Calculated properties

We ran HSE06@PBE on NaKF2 in R-3m (shear strain of +6.75% between the [11-20] and [0001] directions) and found that its calculated direct band gap is 8.318 eV.

When VSSe in P-3m1 is calculated with PBE+D3(BJ), the magnetization M is 0.28 μ_B/atom.

We ran PET-MAD-S 1.6 (machine-learned potential) on Zn3Cd2SeTe4 in Imm2 and found that its E_f is -0.62 eV/atom.

We ran PBE+U on AgCrS2 in R3m (-2% biaxial strain in the (0001) plane) and found that its maximum local spin moment is 3.253 Bohr magnetons, its strain energy is 5.770 meV per atom and its average of the two in-plane principal stresses (tension taken as positive) is -2.417 GPa. In experiments on AgCrS2 (R3m), the ordered moment is 2.66 μB (for Cr, at 1.5 K, by neutron diffraction, on a powder).

When SnNb2Sr3O9 in P4/mmm is calculated with PBEsol, the average volume per atom is 13.1 Å^3/atom.

When YRbOTe in Pmm2 ((001) plane strained biaxially by -0.75%) is calculated with PBE, the calculated bandgap energy is 0.00 eV.

When Pb2Hg3K2S8 in C2 is calculated with rev-vdW-DF2 (remark: doubtful: it includes the strain energy of another functional's geometry), the E_f is -0.44 eV/atom.

When γ-copper monoiodide is calculated with LDA, the calculated direct band gap is 0.884 eV. Measurements on it find a band gap of 2.9 eV (298 K, direct).